{"formula": "BiVC2", "sg": "P3m1", "case": "isolated sheet, 1 layer thick", "xc": "LDA", "remark": "doubtful", "electron work function [eV]": 4.44}
{"formula": "Sb4Se3Te3", "sg": "C2/m", "case": "(010) surface, t_film = 6.2 Å", "xc": "r2SCAN", "electron work function [eV]": 4.84}
{"formula": "Pt2In3Al", "sg": "Cmmm", "case": "(010) surface, 12.5 Å film", "xc": "PBEsol", "electron work function [eV]": 4.56}
{"formula": "NiSi", "case": "(100)-oriented film, ~8 Å thick, outermost Si replaced by Ge", "xc": "LDA", "electron work function [eV]": 4.94}
{"formula": "TiVO4", "sg": "P-421m", "case": "(100) surface, 6.8 Å film", "xc": "r2SCAN", "electron work function [eV]": 5.55}
{"formula": "Ag", "sg": "Fm-3m", "case": "(111) surface, 14.4 Å film", "experiment": "work function = 4.72 eV (fcc, (111) face, photoelectric measurement)", "xc": "AM05", "electron work function [eV]": 4.43}
{"formula": "Ti2SiGe", "sg": "Pmn21", "case": "(100) surface, 7.3 Å film", "xc": "BLYP", "electron work function [eV]": 3.45}
{"formula": "LuIn3", "sg": "Pm-3m", "case": "(111) surface, t_film = 10.4 Å", "xc": "PBEsol", "electron work function [eV]": 4.10}
{"formula": "KFe2As2", "sg": "I4/mmm", "case": "(101) surface, t_film = 3.6 Å", "xc": "PBEsol", "electron work function [eV]": 4.35}
{"formula": "Ba3Al2Si2", "sg": "Immm", "case": "(010) surface, 5.1 Å film", "xc": "vdW-DF-cx", "electron work function [eV]": 0.28}
{"formula": "Au3Bi", "sg": "Pmmn", "case": "(001) surface, t_film = 12.3 Å", "xc": "PBE", "electron work function [eV]": 4.12}
{"formula": "Heusler LiPd2Ga", "case": "(110) surface, t_film = 6.3 Å", "xc": "LDA", "electron work function [eV]": 4.16}